Relaxed structures from a DFT study of interstitial Mn in MoS2 (P63/mmc)

They can include metastable forms and reference structures, such as a clean host or a free molecule. Learned potentials proposed many of the starting structures, and made any amorphous part.

A periodic cell (MnMo18S36, charge +3), relaxed in DD-RSH-CAM:
55
Lattice="9.5196 0 0 4.7598 8.2442 0 0 0 12.4361" pbc="T T T"
Mn 3.18 1.802 0.447
S 7.933 0.885 1.624
S 6.354 3.632 1.613
S 9.513 3.636 1.61
S 4.765 6.374 1.622
S 7.936 6.367 1.61
S 11.104 6.375 1.615
S 1.556 0.862 1.653
S 4.796 0.852 1.655
S 3.168 3.675 1.656
Mo 7.927 4.54 3.139
Mo 12.688 7.287 3.147
Mo 3.17 1.792 3.181
Mo 6.352 1.805 3.152
Mo 9.504 1.808 3.151
Mo 4.774 4.543 3.151
Mo 11.079 4.548 3.154
Mo 6.35 7.27 3.15
Mo 9.511 7.266 3.155
S 1.575 0.873 4.693
S 4.77 0.87 4.697
S 7.933 0.881 4.685
S 3.171 3.646 4.692
S 6.353 3.633 4.692
S 9.509 3.635 4.694
S 4.761 6.377 4.686
S 7.932 6.366 4.694
S 11.105 6.376 4.69
S 3.175 1.834 7.755
S 6.363 1.834 7.757
S 9.503 1.834 7.755
S 4.772 4.592 7.756
S 7.934 4.58 7.772
S 11.097 4.593 7.756
S 6.34 7.311 7.754
S 9.527 7.311 7.756
S 12.691 7.325 7.771
Mo 1.559 0.902 9.268
Mo 4.797 0.9 9.273
Mo 7.937 0.921 9.303
Mo 3.177 3.708 9.274
Mo 6.348 3.666 9.302
Mo 9.527 3.666 9.3
Mo 4.766 6.414 9.303
Mo 7.937 6.421 9.3
Mo 11.111 6.415 9.307
S 3.167 1.83 10.687
S 6.35 1.827 10.828
S 9.516 1.826 10.826
S 4.759 4.586 10.829
S 7.934 4.581 10.829
S 11.104 4.586 10.834
S 6.341 7.328 10.825
S 9.522 7.325 10.832
S 12.693 7.327 10.839

A periodic cell (MnMo18S36, charge +3, net moment 4 μB), relaxed in DD-RSH-CAM with forces of up to 0.16 eV/Å left:
55
Lattice="9.5196 0 0 4.7598 8.2442 0 0 0 12.4361" pbc="T T T"
Mn 3.177 1.792 0.354
S 1.505 0.832 1.744
S 4.844 0.831 1.744
S 7.932 0.887 1.714
S 6.353 3.631 1.705
S 9.515 3.632 1.702
S 3.173 3.721 1.74
S 4.765 6.371 1.713
S 7.934 6.371 1.702
S 11.101 6.372 1.707
Mo 7.931 4.543 3.231
Mo 12.686 7.287 3.242
Mo 3.168 1.791 3.256
Mo 6.358 1.808 3.255
Mo 9.497 1.808 3.254
Mo 4.776 4.547 3.254
Mo 11.081 4.55 3.252
Mo 6.345 7.265 3.254
Mo 9.514 7.265 3.254
S 1.583 0.88 4.772
S 4.762 0.88 4.772
S 7.931 0.881 4.779
S 3.172 3.632 4.77
S 6.362 3.64 4.78
S 9.507 3.638 4.78
S 4.757 6.377 4.778
S 7.933 6.364 4.78
S 11.106 6.377 4.78
S 3.173 1.832 7.649
S 6.377 1.84 7.675
S 9.488 1.836 7.675
S 4.784 4.601 7.675
S 7.934 4.58 7.709
S 11.083 4.601 7.674
S 6.336 7.297 7.675
S 9.527 7.297 7.674
S 12.691 7.325 7.71
Mo 1.551 0.897 9.154
Mo 4.807 0.896 9.154
Mo 7.937 0.921 9.226
Mo 3.178 3.719 9.155
Mo 6.348 3.666 9.22
Mo 9.53 3.664 9.218
Mo 4.767 6.415 9.226
Mo 7.938 6.424 9.218
Mo 11.105 6.413 9.226
S 3.174 1.835 10.526
S 6.336 1.823 10.745
S 9.531 1.822 10.744
S 4.747 4.576 10.746
S 11.117 4.576 10.747
S 6.344 7.343 10.745
S 9.521 7.341 10.747
S 7.935 4.581 10.754
S 12.69 7.326 10.764

A periodic cell (MnMo18S36, charge +3, net moment 6 μB), relaxed in DD-RSH-CAM:
55
Lattice="9.5196 0 0 4.7598 8.2442 0 0 0 12.4361" pbc="T T T"
S 4.761 0.92 1.644
S 3.175 3.668 1.643
S 6.348 3.669 1.64
S 9.52 3.674 1.649
S 7.938 6.413 1.65
S 11.104 6.414 1.649
S 1.603 0.929 1.672
S 7.916 0.933 1.67
S 4.764 6.393 1.67
Mo 3.187 1.842 3.177
Mo 6.325 1.842 3.178
Mo 9.515 1.846 3.195
Mo 4.756 4.56 3.178
Mo 7.926 4.579 3.181
Mo 11.105 4.579 3.181
Mo 6.353 7.321 3.196
Mo 9.516 7.332 3.181
Mo 12.678 7.322 3.194
S 1.597 0.927 4.705
S 4.76 0.927 4.71
S 7.924 0.927 4.705
S 3.178 3.667 4.71
S 6.343 3.667 4.711
S 9.52 3.675 4.711
S 4.76 6.407 4.706
S 7.939 6.415 4.712
S 11.104 6.417 4.711
S 3.174 1.828 7.718
S 6.34 1.829 7.718
S 9.519 1.838 7.724
S 4.759 4.569 7.718
S 7.936 4.578 7.719
S 11.101 4.577 7.719
S 6.355 7.318 7.724
S 9.518 7.317 7.72
S 12.682 7.317 7.725
Mo 1.6 0.922 9.236
Mo 4.763 0.913 9.249
Mo 7.925 0.923 9.233
Mo 3.174 3.665 9.249
Mo 6.353 3.665 9.248
Mo 4.764 6.399 9.234
Mo 9.523 3.684 9.251
Mo 7.954 6.402 9.251
Mo 11.092 6.402 9.252
S 3.175 1.83 10.78
S 6.34 1.831 10.78
S 9.515 1.852 10.759
S 4.758 4.57 10.78
S 7.931 4.576 10.79
S 11.104 4.577 10.786
S 6.363 7.311 10.76
S 9.518 7.324 10.786
S 12.675 7.316 10.757
Mn 0 -0.001 12.432

A periodic cell (MnMo18S36, net moment 5 μB), relaxed in DD-RSH-CAM with forces of up to 0.19 eV/Å left:
55
Lattice="9.5196 0 0 4.7598 8.2442 0 0 0 12.4361" pbc="T T T"
S 4.765 0.934 1.636
S 3.183 3.671 1.643
S 6.342 3.663 1.641
S 9.517 3.669 1.642
S 7.936 6.412 1.647
S 11.097 6.412 1.647
S 1.605 0.935 1.659
S 7.919 0.925 1.66
S 4.755 6.406 1.652
Mo 3.195 1.847 3.182
Mo 6.33 1.845 3.186
Mo 9.518 1.843 3.186
Mo 4.766 4.545 3.197
Mo 7.927 4.57 3.173
Mo 11.098 4.567 3.171
Mo 6.357 7.34 3.187
Mo 9.509 7.348 3.173
Mo 12.67 7.327 3.188
S 1.597 0.93 4.715
S 4.763 0.924 4.718
S 7.929 0.924 4.712
S 3.173 3.667 4.717
S 6.352 3.661 4.719
S 9.517 3.672 4.708
S 4.762 6.411 4.709
S 7.939 6.408 4.705
S 11.093 6.408 4.704
S 3.174 1.831 7.719
S 6.316 1.841 7.712
S 9.526 1.843 7.725
S 4.756 4.545 7.712
S 7.926 4.57 7.72
S 11.107 4.581 7.724
S 6.36 7.324 7.724
S 9.525 7.323 7.723
S 12.704 7.329 7.735
Mo 1.614 0.932 9.242
Mo 7.892 0.977 9.234
Mo 4.793 6.341 9.238
Mo 4.752 0.921 9.26
Mo 3.176 3.654 9.261
Mo 6.339 3.657 9.26
Mo 9.515 3.693 9.251
Mo 7.957 6.389 9.25
Mo 11.097 6.403 9.252
S 12.687 7.322 10.742
S 3.168 1.826 10.796
S 6.324 1.834 10.798
S 9.52 1.86 10.753
S 4.755 4.551 10.802
S 7.929 4.573 10.792
S 11.102 4.583 10.785
S 6.376 7.31 10.754
S 9.523 7.317 10.784
Mn 0.003 -0.001 12.404

A periodic cell (MnMo18S36, charge -2, net moment 1 μB), relaxed in HSE06:
55
Lattice="9.5196 0 0 4.7598 8.2442 0 0 0 12.4361" pbc="T T T"
Mn 3.205 1.862 0.42
S 4.888 0.822 1.606
S 3.157 3.829 1.608
S 1.527 0.884 1.679
S 7.936 0.909 1.658
S 6.334 3.657 1.665
S 9.495 3.665 1.664
S 4.76 6.423 1.661
S 7.922 6.386 1.661
S 11.101 6.41 1.664
Mo 6.354 1.816 3.196
Mo 9.46 1.847 3.216
Mo 3.28 1.896 3.175
Mo 4.754 4.598 3.197
Mo 7.912 4.566 3.193
Mo 11.066 4.593 3.202
Mo 6.342 7.271 3.216
Mo 9.504 7.281 3.202
Mo 12.682 7.321 3.193
S 1.644 0.95 4.68
S 4.764 0.892 4.728
S 7.921 0.905 4.75
S 3.158 3.685 4.728
S 6.333 3.654 4.726
S 9.502 3.674 4.736
S 4.751 6.413 4.745
S 7.934 6.388 4.738
S 11.095 6.408 4.734
S 6.359 1.844 7.726
S 9.517 1.841 7.723
S 3.176 1.86 7.737
S 4.801 4.605 7.706
S 7.933 4.577 7.729
S 11.061 4.614 7.703
S 6.342 7.277 7.686
S 9.511 7.278 7.694
S 12.693 7.329 7.74
Mo 1.563 0.816 9.216
Mo 4.803 0.824 9.215
Mo 3.171 3.815 9.215
Mo 7.94 0.916 9.261
Mo 6.36 3.69 9.264
Mo 9.519 3.694 9.261
Mo 4.779 6.409 9.264
Mo 7.928 6.4 9.261
Mo 11.088 6.412 9.259
S 3.177 1.86 10.639
S 6.333 1.822 10.773
S 9.542 1.821 10.773
S 4.769 4.588 10.8
S 7.934 4.578 10.802
S 11.089 4.601 10.798
S 6.35 7.31 10.816
S 9.509 7.307 10.807
S 12.69 7.329 10.79
